DFT results

compound & space group & system & theory & result & experiment \\
\hline
Au2In3 (10-10) surface & #194 & - & DFT (r2SCAN) & surface energy 0.71 J/m² & - \\
BaPbTi2O6 & #107 & - & r²SCANh & calculated Eg (direct) 3.40 eV; calculated band gap with SOC 3.08 eV; D_calc 6.87 g/cm3; formation energy ΔEcp relative to the most competing phases 5 meV atom⁻¹ & - \\
Ag8TlSe & #63 & - & r²SCAN+rVV10 & total magnetic moment per atom 0.00 μB/atom & - \\
IrPdIn2 & #225 & - & r²SCAN+rVV10, with independent particles & optical constant k of the film at 193 nm 2.11; index of refraction of the film at 193 nm 2.30; film thickness required to reach an optical density of 3 at 193 nm 49 nm & - \\
Ni3Si2 (100) surface & #59 & spin polarization neglected & DFT (r2SCAN) & electron work function 5.08 eV & - \\
NF3·HF & #2 & - & r²SCAN+rVV10 & D_calc 2.09 g/cm3; formation energy ΔEcp relative to the most competing phases 52 meV atom⁻¹; cohesive energy (E_coh) 2.67 eV per atom & - \\
Ag2SeO3 & #14 & - & DD-RSH-CAM with spin-orbit coupling & calculated difference between the lowest direct and fundamental band gaps (E_dir − Eg) in DD-RSH-CAM 0.12 eV & - \\
ScS & #194 & spin-orbit: if heavy & linear response in r²SCAN & λ 0.33 & ScS (rocksalt, Fm-3m): electron–phonon coupling constant 0.61 (ceramic, by McMillan's formula, specific heat with McMillan formula) \\
ordered W0.5Mo0.5O2 & #2 & - & hybrid DFT (HSE06) & calculated energy band gap 0.96 eV & - \\
Sn2TaSe2 & #194 & - & rev-vdW-DF2 & total magnetic moment per atom 0.00 μB/atom & - \\
BiCuSn3Se5 & #156 & - & DFT (r2SCAN) & D_calc 6.47 g/cm3; formation energy ΔEcp relative to the most competing phases 55 meV atom⁻¹; cohesive energy (E_coh) 3.22 eV per atom & - \\
Rb2ThSe3 & #12 & - & r²SCAN+rVV10 & D_calc 5.16 g/cm3; formation energy ΔEcp relative to the most competing phases -88 meV atom⁻¹; cohesive energy (E_coh) 4.51 eV per atom & - \\
LiO2 & Cccm & - & HSE06, on the structure from r²SCAN & high-frequency dielectric constant ε∞ 2.24 & - \\
TaW4H & #63 & - & r²SCAN+D4 & total magnetic moment per atom 0.00 μB/atom & - \\
RhIr2 & #62 & - & hybrid DFT (HSE06) & calculated energy band gap 0.00 eV & - \\
HfTiOs2 & Fm-3m & - & DFT (r2SCAN) & atomic volume 15.9 Å³ per atom & - \\